Al2Te5 [I4/m] was studied in PBEsol, where its average volume per atom equals 30.5 Å³ per atom.

Within PET-OMat-S (machine-learned potential), yttrium scandium copper silicide (YScCu2Si2) [Imm2] is found to have an average volume per atom of 17.4 Å³ per atom.

Within r2SCAN, InB3N4 [Cm] (+1% biaxial strain in the (001) plane) is found to have an average volume per atom of 8.8 Å³ per atom.

Within OFR2, BaYB2O6 [R-3] is found to have an average volume per atom of 14.1 Å³ per atom.

YCuSi [Cmcm] was studied in PET-OMat-S (machine-learned potential), where its average volume per atom equals 18.5 Å³ per atom. In the lab, YCuSi (P63/mmc) shows a volume of 18.49 Å³/atom (diffraction).

TiTaMnNi [F-43m] was studied in OFR2, where its average volume per atom equals 13.5 Å³ per atom.

K2ThI5Br [Cm] was studied in rVV10, where its average volume per atom equals 45.7 Å³ per atom.

calcium aluminum tin germanide (CaAlSnGe2) [Cm] was studied in HSE06, where its average volume per atom equals 24.2 Å³ per atom.

Within mBEEF, half-Heusler TiPtGe (biaxially strained by -3% in the (110) plane) is found to have an average volume per atom of 16.6 Å³ per atom.

Within HSE06, CaZn2Ga4 [I4/mmm] is found to have an average volume per atom of 18.9 Å³ per atom.

Within HSE12s, ordered Mg0.5Zn0.5S0.75Se0.25 [P3m1] (+2% [11-20] uniaxial strain) is found to have an average volume per atom of 22.3 Å³ per atom.

ordered ZnS0.25Te0.75 [P3m1] was studied in Stillinger-Weber (force field), where its average volume per atom equals 26.1 Å³ per atom.

TiWCu [I4mm] was studied in vdW-DF2, where its average volume per atom equals 15.8 Å³ per atom.

MgSn2S2Se [Immm] was studied in mBEEF, where its average volume per atom equals 23.3 Å³ per atom.

Within r2SCAN, intermetallic BaRhAl6 [P4/mmm] is found to have an average volume per atom of 20.5 Å³ per atom.

Within PBE0, ordered Cs0.5K0.5LiSnS2 [Cm] is found to have an average volume per atom of 29.2 Å³ per atom.

Within r2SCAN, antiperovskite tetramanganese nitride (+1% [001] uniaxial strain) is found to have an average volume per atom of 12.7 Å³ per atom. In the lab, unstrained Mn4N (Pm-3m) shows a volume of 11.57 Å³/atom (diffraction).

body-centered tetragonal zinc oxide (+1.6% [001] uniaxial strain) was studied in rigid-ion Morse (force field), where its average volume per atom equals 12.1 Å³ per atom. Experimentally, unstrained ZnO (P63mc) has a volume of 11.90 Å³/atom (293 K, diffraction).

intermetallic Pd2In3 [P-3m1] was studied in PET-OMat-S (machine-learned potential), where its average volume per atom equals 20.8 Å³ per atom.

Within PBEsol, ordered Cd0.5Hg0.25Zn0.25Se [Pmm2] is found to have an average volume per atom of 26.7 Å³ per atom.

Zr3Au [P4/mmm] was studied in LDA, where its average volume per atom equals 20.3 Å³ per atom. Experiment gives Zr3Au (Pm-3n) a volume of 20.64 Å³/atom (diffraction).

Within PBEsol, intermetallic MnFe2Rh [I4/mmm] (remark: doubtful) is found to have an average volume per atom of 11.8 Å³ per atom.

Within r2SCAN, Ag2SnSTe2 [P3m1] is found to have an average volume per atom of 24.3 Å³ per atom.

lanthanum oxide (La4O) [Pm-3m] was studied in r2SCAN, where its average volume per atom equals 28.2 Å³ per atom.

indium bismuthide [P4/nmm] was studied in HSE06, where its average volume per atom equals 30.6 Å³ per atom. As measured, InBi (P4/nmm) has a volume of 29.88 Å³/atom (diffraction).

Within r2SCAN, Pb4MgSe2Te3 [R3m] is found to have an average volume per atom of 30.9 Å³ per atom.

Ag2ZnGeS2Te2 [Fmm2] was studied in PBEsol, where its average volume per atom equals 25.0 Å³ per atom.

Within PBEsol, magnesium zinc oxide (Mg5ZnO6) [R32] (biaxially strained by -0.5% in the (0001) plane) is found to have an average volume per atom of 11.0 Å³ per atom.

Ba2Au [R-3m] was studied in PET-OMAD-S (machine-learned potential), where its average volume per atom equals 46.0 Å³ per atom.

Within LDA, ruthenium tetroxide [I-42m] (at a pressure of 6 GPa) is found to have an average volume per atom of 11.5 Å³ per atom.

LiZrRhSn [F-43m] was studied in WC, where its average volume per atom equals 16.6 Å³ per atom.

Within r2SCAN, NaGeP [R3m] is found to have an average volume per atom of 21.6 Å³ per atom.